Crystal & Symmetry & Case & Theory & Remark & Result & experimental value \\
\hline
ZrVW2N2 & Amm2 & - & optPBE-vdW & - & mean density of states in a window of roughly ±0.2 eV centred on E$_{F}$ 0.619 states/eV per atom & - \\
silver nickel silicide (Ag$_{2}$NiSi) & P6$_{3}$/mmc & - & r2SCAN+rVV10 & - & mean density of states in a window of roughly ±0.2 eV centred on E$_{F}$ 0.443 states/eV per atom & - \\
ScIr3 & Pm-3m & on the lattice of TiIr3 & DFT-PBEsol & - & mean density of states in a window of roughly ±0.2 eV centred on E$_{F}$ 0.955 states/eV per atom; mean Fermi velocity ⟨v$_{F}$⟩ 4.295 10⁵ m/s & - \\
Ca$_{3}$In$_{2}$Al intermetallic & Cmmm & on the lattice of Ca3In2Sn & DFT-HSE06 & - & mean density of states in a window of roughly ±0.2 eV centred on E$_{F}$ 0.368 states/eV per atom & - \\
Heusler SnPd$_{2}$Sc & Fm$\bar{3}$m & - & r2SCAN+SOC & - & mean density of states in a window of roughly ±0.2 eV centred on E$_{F}$ 0.441 states/eV per atom; mean Fermi velocity ⟨v$_{F}$⟩ 5.271 10⁵ m/s & - \\
Lu$_{2}$AsBi & R$\bar{3}$m & +1.2% biaxial strain in the (0001) plane & PBEsol+D3 & - & mean density of states in a window of roughly ±0.2 eV centred on E$_{F}$ 0.170 states/eV per atom; mean Fermi velocity ⟨v$_{F}$⟩ 6.920 10⁵ m/s & - \\
YPt2Cu3 & Imm2 & - & DFT-PBEsol & - & mean density of states in a window of roughly ±0.2 eV centred on E$_{F}$ 0.245 states/eV per atom; modulus of rigidity (Hill average) 58.45 GPa; VRH-averaged elastic modulus E 155.6 GPa; direction-averaged Drude plasma frequency 3.593 eV; ⟨ρλ⟩ (orientational average) 22.91 10⁻¹⁶ Ω m²; Voigt-Reuss-Hill Poisson ratio ν$_{VRH}$ 0.331 & - \\
Ti2VAu & Ama2 & - & r2SCAN+SOC & doubtful: the average over energy may be far from the value at the Fermi level itself, and can even change the other way & mean density of states in a window of roughly ±0.2 eV centred on E$_{F}$ 0.789 states/eV per atom & - \\
Mg$_{3}$Pd$_{2}$AuGa$_{3}$ intermetallic & P$\bar{6}$2m & - & DFT-PBEsol & - & mean density of states in a window of roughly ±0.2 eV centred on E$_{F}$ 0.348 states/eV per atom; modulus of rigidity (Hill average) 39.35 GPa; VRH-averaged elastic modulus E 103.7 GPa; elastic modulus C$_{11}$ 167.9 GPa; elastic modulus C$_{12}$ 79.48 GPa; elastic modulus C$_{13}$ 72.61 GPa & - \\
BaAg$_{2}$InSn intermetallic & Imm2 & - & DFT-r2SCAN & - & mean density of states in a window of roughly ±0.2 eV centred on E$_{F}$ 0.411 states/eV per atom; direction-averaged Drude plasma frequency 4.211 eV; ⟨ρλ⟩ (orientational average) 23.53 10⁻¹⁶ Ω m² & - \\
Na2Cu2SnTe4 & C2/m & - & DFT-PBEsol & - & mean density of states in a window of roughly ±0.2 eV centred on E$_{F}$ 0.345 states/eV per atom; modulus of rigidity (Hill average) 13.01 GPa; VRH-averaged elastic modulus E 34.42 GPa; Voigt-Reuss-Hill Poisson ratio ν$_{VRH}$ 0.322; polycrystalline P-wave velocity 2.953 km/s; polycrystalline transverse sound velocity 1.512 km/s & - \\
TlWOBr$_{4}$ & C2/m & -0.8% biaxial strain in the (100) plane & v2-sregTM & - & mean density of states in a window of roughly ±0.2 eV centred on E$_{F}$ 0.879 states/eV per atom & - \\
Ni$_{2}$LuB$_{2}$C & I4/mmm & +1% uniaxial strain along [001] & DFT-PBEsol & - & mean density of states in a window of roughly ±0.2 eV centred on E$_{F}$ 0.510 states/eV per atom; direction-averaged Drude plasma frequency 4.674 eV; intraband plasma energy for polarisation parallel to the basal plane 4.690 eV; free-carrier plasma energy in the c direction 4.641 eV; ⟨ρλ⟩ (orientational average) 9.777 10⁻¹⁶ Ω m²; product of resistivity and electron mean free path in the ab plane 9.898 10⁻¹⁶ Ω m² & Ni2LuB2C (I4/mmm): plasma energy = 3.3 eV (in the basal plane, at room temperature, by infrared reflectance, on a single crystal); unstrained Ni2LuB2C (I4/mmm): plasma energy = 4 eV (single crystal), plasma energy = 4 eV (quoted from Bommeli et al. 1997) \\
BaAg$_{2}$Al intermetallic & R$\bar{3}$m & - & DFT-HSE06 & - & mean density of states in a window of roughly ±0.2 eV centred on E$_{F}$ 0.492 states/eV per atom; mean Fermi velocity ⟨v$_{F}$⟩ 6.466 10⁵ m/s; modulus of rigidity (Hill average) 18.34 GPa; VRH-averaged elastic modulus E 47.82 GPa; elastic modulus C$_{11}$ 87.36 GPa; elastic modulus C$_{12}$ 33.96 GPa & - \\
Hf$_{3}$Bi$_{2}$ intermetallic & R$\bar{3}$m & - & DFT (LDA) & - & mean density of states in a window of roughly ±0.2 eV centred on E$_{F}$ 0.529 states/eV per atom & - \\
Ti$_{7}$Al intermetallic & P4/mmm & - & DFT-PBEsol & doubtful: the average over energy may be far from the value at the Fermi level itself, and can even change the other way & mean density of states in a window of roughly ±0.2 eV centred on E$_{F}$ 1.307 states/eV per atom & - \\
Ta$_{2}$CN & Cmc2$_{1}$ & - & OFR2 & - & mean density of states in a window of roughly ±0.2 eV centred on E$_{F}$ 0.527 states/eV per atom & - \\
SbGaN$_{2}$ & R3m & - & r2SCAN-L & doubtful: it relaxed to a cell whose proportions differ from the given one's by over 8% & mean density of states in a window of roughly ±0.2 eV centred on E$_{F}$ 0.598 states/eV per atom & - \\
BaMg$_{2}$Cu intermetallic & R3m & on the lattice of BaMg2Au & DFT (LDA) & - & mean density of states in a window of roughly ±0.2 eV centred on E$_{F}$ 0.679 states/eV per atom; mean Fermi velocity ⟨v$_{F}$⟩ 4.939 10⁵ m/s & - \\
Ru$_{4}$PtAl$_{5}$ intermetallic & P4/mmm & - & r2SCAN-L & - & mean density of states in a window of roughly ±0.2 eV centred on E$_{F}$ 0.628 states/eV per atom & - \\
titanium chromium nitride (TiCrN) & P4/nmm & - & WC & - & mean density of states in a window of roughly ±0.2 eV centred on E$_{F}$ 0.590 states/eV per atom & - \\
YCoAl$_{5}$ intermetallic & P4/mmm & - & DFT-r2SCAN & - & mean density of states in a window of roughly ±0.2 eV centred on E$_{F}$ 0.256 states/eV per atom & - \\
tantalum silicide (Ta$_{2}$Si) & I4/mcm & -1.5% biaxial strain in the (001) plane & DFT-PBEsol & - & mean density of states in a window of roughly ±0.2 eV centred on E$_{F}$ 0.528 states/eV per atom; average in-plane normal stress (+ tensile, − compressive) -5.402 GPa & - \\
SrPt$_{2}$SiAl & I$\bar{4}$m2 & on the lattice of SrPt2GaAl & DFT-r2SCAN & - & mean density of states in a window of roughly ±0.2 eV centred on E$_{F}$ 0.453 states/eV per atom; direction-averaged Drude plasma frequency 5.613 eV; intraband plasma energy for polarisation parallel to the basal plane 6.499 eV; free-carrier plasma energy in the c direction 3.167 eV; ⟨ρλ⟩ (orientational average) 11.73 10⁻¹⁶ Ω m²; product of resistivity and electron mean free path in the ab plane 8.791 10⁻¹⁶ Ω m² & - \\